DFT results

Compound	Symmetry	System	lab value	Method	Remark	Result
scandium oxybromide	Imma, no. 74	-	ScOBr (Pmmn): volume = 20.36 Å³/atom (293 K, diffraction)	HSE06+D3(BJ)	-	cell volume per atom 20 Å^3/atom
Mg2VI6	P-31m	-	-	r2SCAN+D3(BJ)-ATM	-	calculated band gap 2.3 eV
BaHgF4	P4/mmm, no. 123	-	-	r2SCAN+D3(BJ)	-	electron effective mass 0.54 mₑ
NaAg3ZrSe4	P-43m	-	-	SCAN	-	formation enthalpy -0.8 eV atom⁻¹
SrAuZnGa2	I-4m2, no. 119	-	-	DFT (r2SCAN)	-	calculated band gap 0.0 eV
Co2Pt2IrAl	P4mm	-	-	TPSS	-	DOS within ~0.2 eV of EF 0.991 states/eV per atom; electron spin polarization in an energy window around EF -46.73 %; max. atomic spin moment ms 1.932 μ_B
Na2HgBi	Cmcm, no. 63	-	-	HISS	doubtful	DOS within ~0.2 eV of EF 0.240 states/eV per atom
Li6AsBi	P-6m2, no. 187	-	-	DFT (r2SCAN)	-	formation enthalpy -0.7 eV atom⁻¹
AgCr4NiTe8	F-43m, no. 216	-	-	PET-OMat-S (machine-learned potential)	-	bulk modulus B0 52 GPa
Na3AgO2	Ibam, no. 72	-	a = 5.463, b = 10.926, c = 5.926 Å (diffraction, on the paper's own axes)	DFT (r2SCAN)	-	a-axis lattice constant 5.432 Å; lattice parameter b 10.84 Å; c lattice constant 5.882 Å; theoretical density 4.004 g/cm^3; mean NN distance 2.230 Å
Cs2KGaF6	Fm-3m, no. 225	-	-	hybrid DFT (HSE06)	-	formation enthalpy -2.9 eV atom⁻¹
RbKI2O6	Pm, no. 6	-	-	DFT (PBEsol)	without LO-TO splitting	ω_max(Γ) 763 1/cm
β-indium monoselenide	P63/mmc, no. 194	-	band gap = 1.34 eV (as the energy of the lowest free exciton, at 17 K, by optical absorption, on a single crystal)	HSE06+D3	-	calculated band gap 1.3 eV
Li2AgSO4F	P-42m	-	-	HSE03+SOC	-	hole effective mass (harmonic mean over directions) 1.331 mₑ; highest zone-center phonon frequency of the computed cell 1129 1/cm
AlB3P2Sb2	Cmm2, no. 35	-	-	DFT (PBEsol)	doubtful: differences from other cells or methods may come from unequal k-meshes, smearings or other settings	orientation-averaged linear thermal expansion coefficient αL(300 K) 4.445 ppm/K; Grüneisen parameter at 300 K 0.729
copper indium diselenide	P-4m2, no. 115	-3% (001) biaxial strain	unstrained CuInSe2 (chalcopyrite, I-42d): band gap = 1.02 eV (approximate)	hybrid DFT (HSE06)	-	calculated direct band gap 0.757 eV
L12 Pd3Sn	-	-0.75% (111) biaxial strain	-	DFT (r2SCAN)	-	strain energy 1.542 meV/atom; mean biaxial stress (tension positive) -2.190 GPa
ZnGa2Te4	P-42m	-	ZnGa2Te4 (defect chalcopyrite, I-4): band gap = 1.35 eV (298 K, structure uncertain)	AM05	-	calculated direct band gap 0.704 eV
GaAl3N2P2	P3m1, no. 156	+1.5% (0001) biaxial strain	-	WC	-	strain energy 4.316 meV/atom; mean biaxial stress (tension positive) 3.045 GPa
LiIn2SbS2	I-4m2, no. 119	-	-	PET-OMat-S (machine-learned potential)	-	polycrystalline shear modulus in the Voigt-Reuss-Hill approximation 17.60 GPa; Hill Young's modulus EH 45.13 GPa; single-crystal elastic constant C11 75.86 GPa; single-crystal elastic constant C12 15.75 GPa; single-crystal elastic constant C13 26.15 GPa; single-crystal elastic constant C33 36.61 GPa
alpha-VIr	Cmmm, no. 65	-1.2% strain applied along the [010] axis	-	PET-OMat-S (machine-learned potential)	without LO-TO splitting	ω_max(Γ) 309 1/cm
Na2LiGaI4	I4/mmm	-	-	DFT-LDA	-	formation enthalpy -1.3 eV atom⁻¹
Ga5As4Sb	R3m, no. 160	at 1.5 GPa	-	DFT (PBEsol)	-	cell volume per atom 23 Å^3/atom
B3 aluminum arsenide	-	+1.5% (001) biaxial strain	unstrained AlAs (F-43m): volume = 22.67 Å³/atom (diffraction)	DFT (r2SCAN)	-	cell volume per atom 23 Å^3/atom